ilmenite-type calcium tin oxide / SevenNet-0 (machine-learned potential) / Hill shear modulus 52.33 GPa / E_Hill 137.3 GPa / elastic stiffness constant C11 215.0 GPa / elastic stiffness constant C12 108.0 GPa / elastic stiffness constant C13 74.00 GPa / elastic stiffness constant C33 168.4 GPa; vs expt.: CaSnO3 (Pnma): shear modulus 88 GPa (powder, ultrasonic interferometry)